Computed values

rhombohedral antimony triiodide by r2SCAN+D4 → a 7.476 Å, c 20.947 Å [lab value: a = 7.505, c = 20.966 Å (rhombohedral, 300 K, hexagonal setting, synchrotron powder XRD)]
ilmenite nickel(II) titanate (R-3, no. 148) by revPBE+D3 (remark: D3 may have made this false; of the electrons alone, at long wavelengths) → refractive index 2.91, birefringence δ 0.0510